[DFT (PBE)] α-zirconium [P63/mmc], ε = +1% along [0001], all other strain components zero: mean distance to the nearest neighbour = 3.212 Å, shortest distance from Zr to its first shell of neighbours = 3.212 Å, longest distance from Zr to its first shell of neighbours = 3.231 Å
[DFT (PBEsol)] bismuth oxyselenide [I4/mmm]: formation energy = -1.05 eV/atom; vs expt.: formation enthalpy -438 kJ/mol, or -0.907 eV per atom (give or take 0.035, at 298 K, from decomposition pressures)